DFT results

| compound | space group | system | functional | remark | result | expt. |
|---|---|---|---|---|---|---|
| zirconium trisulphide | #11 | Ca-on-Zr substitution, 1 in every 8 substituted | r2SCAN+D3(BJ) | - | lattice constant a 5.167 Å; lattice constant b 3.684 Å; lattice constant c 9.067 Å; mean distance from the doped site to its 8 nearest neighbours 2.851 Å; change in volume per atom 2.418 % | - |
| LiCuAl2Se4 | I-42m | Ge substituting for Al, 1 in 8 | r2SCAN meta-GGA | - | lattice constant a 5.550 Å; lattice constant c 11.61 Å; mean distance from the doped site to its 4 nearest neighbours 2.545 Å; change in volume per atom 1.202 % | - |
| ZrRuSb | #216 | Pb-on-Sb substitution, 1 in every 8 substituted | r2SCAN meta-GGA | - | lattice constant a 6.329 Å; mean distance from the doped site to its 4 nearest neighbours 2.790 Å; change in volume per atom 0.704 % | - |
| niobium(IV) selenide | #194 | Ge-on-Se substitution (site 2 of 2), 1 in every 32 substituted | r2SCAN+D3(BJ) | - | lattice constant a 3.464 Å; lattice constant c 24.72 Å; mean distance from the doped site to its 3 nearest neighbours 2.705 Å; change in volume per atom -1.495 % | - |
| TiCuSn$_{4}$ | #124 | Zr-on-Ti substitution, 1 in every 4 substituted | r2SCAN meta-GGA | - | lattice constant a 6.879 Å; lattice constant c 5.441 Å; mean distance from the doped site to its 10 nearest neighbours 2.970 Å; change in volume per atom 1.796 % | - |
| quadruple perovskite NaCu$_{3}$V$_{4}$O$_{12}$ | - | - | r2SCAN meta-GGA | - | lattice constant a 7.208 Å | a = 7.253 Å (polycrystal) |
| Sb2Se2Te | R3m | Si substituting for Te, 1 in 7 | r2SCAN+D3(BJ) | - | lattice constant a 4.088 Å; lattice constant c 29.26 Å; mean distance from the doped site to its 3 nearest neighbours 2.658 Å; change in volume per atom -2.200 % | - |
| D019 WIr$_{3}$ | - | Zn-on-Ir substitution, 1 in every 18 substituted | r2SCAN meta-GGA | - | lattice constant a 5.505 Å; lattice constant c 4.401 Å; mean distance from the doped site to its 12 nearest neighbours 2.737 Å; change in volume per atom -0.073 % | - |
| MnZn2WO6 | R3 | Cd substituting for Mn, 1 in 4 | r2SCAN meta-GGA | not the ground state | lattice constant a 5.247 Å; lattice constant c 14.04 Å; mean distance from the doped site to its 6 nearest neighbours 2.265 Å; change in volume per atom 1.692 % | - |
| 4H-stannic sulfide | - | Au-on-Sn substitution, 1 in every 18 substituted | r2SCAN+rVV10 | - | lattice constant a 3.664 Å; lattice constant c 11.91 Å; mean distance from the doped site to its 6 nearest neighbours 2.509 Å; change in volume per atom -0.443 % | - |
| BaAg2Te2 | Pnma | Bi substituting for Te (site 2 of 2), 1 in 16 | r2SCAN meta-GGA | - | lattice constant a 11.03 Å; lattice constant b 4.629 Å; lattice constant c 11.91 Å; mean distance from the doped site to its 4 nearest neighbours 2.856 Å; change in volume per atom 0.072 % | - |
| Hf$_{6}$Ir$_{5}$Rh | #2 | - | r2SCAN meta-GGA | - | lattice constant a 4.368 Å; lattice constant b 6.476 Å; lattice constant c 8.030 Å | - |
| TaNb$_{4}$CN$_{4}$ | #107 | - | r2SCAN meta-GGA | - | lattice constant a 3.114 Å; lattice constant c 22.40 Å | - |
| platinum sesquisulfide | #12 | - | r2SCAN+D3(BJ) | - | lattice constant a 6.183 Å; lattice constant b 3.570 Å; lattice constant c 16.31 Å | - |
| V4AuAlC2 | P-6m2 | - | r2SCAN meta-GGA | - | lattice constant a 2.916 Å; lattice constant c 13.16 Å | - |
| ordered In$_{0.75}$Al$_{0.25}$As$_{0.875}$Sb$_{0.125}$ | #156 | Ge-on-As substitution (site 4 of 7), 14.3% Ge-doped | r2SCAN meta-GGA | - | lattice constant a 4.240 Å; lattice constant c 28.55 Å; mean distance from the doped site to its 4 nearest neighbours 2.653 Å; change in volume per atom -0.195 % | - |
| Sc$_{2}$Se | #194 | - | r2SCAN meta-GGA | - | lattice constant a 3.593 Å; lattice constant c 12.28 Å; density 4.085 g/cm³; mean distance to the nearest neighbour 2.736 Å; shortest distance between two atoms 2.736 Å | - |
| mercury monoxide | #15 | Ag-on-Hg substitution, 1 in every 18 substituted | r2SCAN+D3(BJ) | - | lattice constant a 6.302 Å; lattice constant b 3.505 Å; lattice constant c 6.539 Å; mean distance from the doped site to its 2 nearest neighbours 2.106 Å; change in volume per atom -1.927 % | - |
| HfZr2C3 | P-3m1 | - | r2SCAN meta-GGA | - | lattice constant a 3.315 Å; lattice constant c 8.119 Å; density 8.532 g/cm³; mean distance to the nearest neighbour 2.339 Å; shortest distance between two atoms 2.329 Å | - |
| NpGe$_{3}$ | #123 | - | DFT (PBEsol) | - | lattice constant a 4.171 Å; lattice constant c 4.115 Å | - |
| Cu$_{2}$Te$_{2}$O$_{5}$Cl$_{2}$ | #81 | S-on-Cl substitution, 1 in every 8 substituted | r2SCAN meta-GGA | not the ground state | lattice constant a 7.707 Å; lattice constant c 6.271 Å; mean distance from the doped site to its nearest neighbour 2.146 Å; change in volume per atom -0.481 % | - |
| MgCdZn5O7 | R3m | - | r2SCAN meta-GGA | - | lattice constant a 3.256 Å; lattice constant c 56.57 Å | - |
| D019 Ti3Sn | P63/mmc | Cd substituting for Sn, 1 in 6 | r2SCAN meta-GGA | - | lattice constant a 5.882 Å; lattice constant c 4.755 Å; mean distance from the doped site to its 12 nearest neighbours 2.937 Å; change in volume per atom -0.111 % | - |
| W₃ReSe₇Te | Pm | - | r2SCAN+D3(BJ) | - | lattice constant a 5.768 Å; lattice constant b 3.321 Å; lattice constant c 13.23 Å; β of the conventional cell 90.53 ° | - |
| TiAu2Cu | P4/mmm | - | r2SCAN meta-GGA | - | lattice constant a 3.014 Å; lattice constant c 6.912 Å | - |
| L12 Fe$_{3}$Pt | #221 | As-on-Fe substitution, 1 in every 24 substituted | DFT (PBEsol) | - | lattice constant a 3.678 Å; mean distance from the doped site to its 12 nearest neighbours 2.632 Å; change in volume per atom 0.337 % | - |
| niobium gallium carbide MAX phase | - | As-on-Ga substitution, 1 in every 8 substituted | r2SCAN meta-GGA | - | lattice constant a 3.165 Å; lattice constant c 13.32 Å; mean distance from the doped site to its 12 nearest neighbours 2.963 Å; change in volume per atom -0.094 % | - |
| Ca$_{2}$Ir$_{3}$Si | #166 | Ni-on-Si substitution, 1 in every 4 substituted | r2SCAN meta-GGA | - | lattice constant a 5.458 Å; lattice constant c 11.96 Å; mean distance from the doped site to its 6 nearest neighbours 2.597 Å; change in volume per atom -0.309 % | - |
| Ba2Au3AgGa4 | C222 | Ca substituting for Ba, 1 in 6 | DFT (PBEsol) | - | lattice constant a 6.428 Å; lattice constant b 6.473 Å; lattice constant c 10.48 Å; mean distance from the doped site to its 18 nearest neighbours 3.488 Å; change in volume per atom -1.569 % | - |
| FeCo$_{2}$Ni$_{4}$ | #160 | Li-on-Ni substitution (next to 3 Co and 9 Ni), 25% Li-doped | r2SCAN meta-GGA | - | lattice constant a 2.478 Å; lattice constant c 43.67 Å; mean distance from the doped site to its 12 nearest neighbours 2.546 Å; change in volume per atom 2.864 % | - |
| LaNbSi$_{3}$ | #194 | Sr-on-La substitution, 1 in every 6 substituted | r2SCAN meta-GGA | - | lattice constant a 6.224 Å; lattice constant c 5.848 Å; mean distance from the doped site to its 12 nearest neighbours 3.194 Å; change in volume per atom 0.337 % | - |
| mullite-type Bi$_{2}$Al$_{4}$O$_{9}$ | - | P-on-O substitution (site 2 of 4), 1 in every 18 substituted | r2SCAN meta-GGA | - | lattice constant a 7.652 Å; lattice constant b 8.511 Å; lattice constant c 5.745 Å; mean distance from the doped site to its 2 nearest neighbours 2.433 Å; change in volume per atom 4.449 % | - |